Compound & Symmetry & System & experiment & Theory & Remark & Result \\
\hline
Al$_{5}$NbNi$_{2}$ & C2/m & Fe$_\text{Ni}$, 1 in 8 & - & r2SCAN meta-GGA & - & DOS near E$_{F}$ (about ±0.4 eV) 0.291 states/eV per atom \\
Cu$_{2}$O$_{10}$P$_{2}$U & C2/m & Cl$_\text{O}$ (site 4 of 4), 1 in 20 & - & vdW-DF2 & doubtful & total spin magnetic moment of the cell 0.046 μB; largest local spin magnetic moment μ$_{spin}$ 0.542 μB \\
TiNbGaC & P-6m2 & - & - & SG4 & - & DOS near E$_{F}$ (about ±0.4 eV) 0.335 states/eV per atom \\
MgLa2GeO6 & R-3 & Na substituting for La, 1 in 8 & - & r2SCAN meta-GGA & doubtful: it includes the strain energy of another functional's geometry & substitution energy 9.0 eV \\
B$_{2}$CoMo$_{2}$ & - & slab model of the (100) surface, about 11 Å thick, with Ni for the outermost Co & - & r2SCAN meta-GGA & - & DOS near E$_{F}$ (about ±0.2 eV) 0.610 states/eV per atom \\
CaO$_{6}$Ra$_{2}$W & Fm$\bar{3}$m & - & - & r2SCAN meta-GGA & - & formation energy per atom -3.0 eV/atom \\
Ca$_{6}$Mg$_{2}$Sr & P4/mmm & Vac$_\text{Ca}^{0}$ (site 2 of 3), 36-atom cell, from the pure elements & - & BEEF-vdW & doubtful: it includes the strain energy of another functional's geometry & formation energy 1.1 eV \\
(110)-oriented AgSeY$_{2}$ surface & Cmcm & 3.9 Å film & - & HSE06 hybrid DFT & - & WF 2.9 eV \\
CdSe$_{4}$W & Pnc2 & - & - & r2SCAN meta-GGA & - & ρ 7.173 g cm⁻³; mean nearest-neighbour distance 2.519 Å; lattice constant a 6.925 Å; length of lattice vector b 5.556 Å; lattice constant c 7.366 Å; average distance from Cd to its 6 nearest neighbors 2.773 Å \\
Nb3WC4 & Fmm2 & - & - & RPA@r2SCAN & - & WC–NbC mixing energy (P$\bar{6}$m2 endmembers as reference) 14.37 meV/atom \\
CrPt & P4/mmm & Pt$_\text{Cr}^{0}$, 32-atom cell, Cr-rich & - & MACE-MPA-0 (machine-learned potential) & not the ground state & formation energy -0.1 eV \\
(110)-oriented Fe$_{3}$Pd$_{5}$ surface & P4/mmm & 5.7 Å film & - & DFT (PBEsol) & - & DOS near E$_{F}$ (about ±0.2 eV) 0.854 states/eV per atom; largest local spin magnetic moment μ$_{spin}$ 3.247 μB \\
NaTlCdTe2 & C2/m & neutral Tl vacancy, 30-atom cell, from the pure elements & - & r2SCAN meta-GGA & - & formation energy 1.4 eV \\
(001)-oriented Ge$_{2}$NiPd$_{2}$V surface & P$\bar{4}$m2 & 19.9 Å film & - & DFT (PBEsol) & - & mean nearest-neighbour distance 2.496 Å; distance between the top and bottom atomic planes of the slab 17.49 Å; minimum interatomic distance 2.466 Å \\
MgHgS2 & R-3m & neutral S interstitial, 28-atom cell, from the pure elements & - & PET-OMAD-S (machine-learned potential) & - & formation energy 1.1 eV \\
InO$_{6}$SbSr$_{2}$ & C2/m & N$_\text{O}$ (3-fold site), 1 in 18 & InO6SbSr2 (P21/c): optical gap = 4.0 eV (roughly, leaving aside a weak absorption at lower energies, at room temperature, by diffuse reflectance, on a powder) & r2SCAN meta-GGA & - & calculated largest eigenvalue gap in the neighborhood of the Fermi level 1.240 eV; calculated electronic gap between occupied and empty levels 1.240 eV \\
(100)-oriented As$_{4}$GeSnZn$_{2}$ surface & I$\bar{4}$ & 11.5 Å film & - & HSEsol & doubtful: it includes the strain energy of another functional's geometry & surface energy σ 1.0 J/m^2 \\
gurimite (Ba$_{3}$O$_{8}$V$_{2}$) & - & Hf$_\text{V}$, 1 in 4 & - & DFT-LDA & doubtful: it includes the strain energy of another functional's geometry & substitution energy 1.9 eV \\
YPd4Au3 & Pmma & - & - & optPBE-vdW & - & DOS near E$_{F}$ (about ±0.4 eV) 0.335 states/eV per atom \\
monteponite (CdO) & - & Li$_\text{i}^{0}$, 32-atom cell & - & r2SCAN meta-GGA & - & largest displacement of a host atom 0.281 Å \\
CoCu$_{7}$ & P2/m & Fe$_\text{Cu}$ (site 4 of 5), 1 in 28 & - & r2SCAN meta-GGA & - & lattice constant a 4.400 Å; length of lattice vector b 2.519 Å; lattice constant c 8.392 Å; average distance from the dopant site to its 12 nearest neighbors 2.530 Å; volume change per atom -0.122 % \\
(100)-oriented Au$_{2}$BaGaGe surface & P4/nmm & 4.6 Å film & - & HSE12s+SOC & doubtful & DOS near E$_{F}$ (about ±0.2 eV) 0.353 states/eV per atom \\
(100)-oriented MoV$_{6}$ surface & C2/m & 8.9 Å film & - & r2SCAN+SOC & - & surface energy σ 3.0 J/m^2 \\
CsCl-type HRb & - & Vac$_\text{H}^{0}$, 32-atom cell & undoped HRb (Fm-3m): optical gap = 4.91 eV (at an unstated temperature, by optical transmission) & DD-r2SCANH & - & calculated largest eigenvalue gap in the neighborhood of the Fermi level 2.268 eV; calculated electronic gap between occupied and empty levels 2.217 eV; total spin magnetic moment of the cell 1 μB; largest local spin magnetic moment μ$_{spin}$ 0.013 μB \\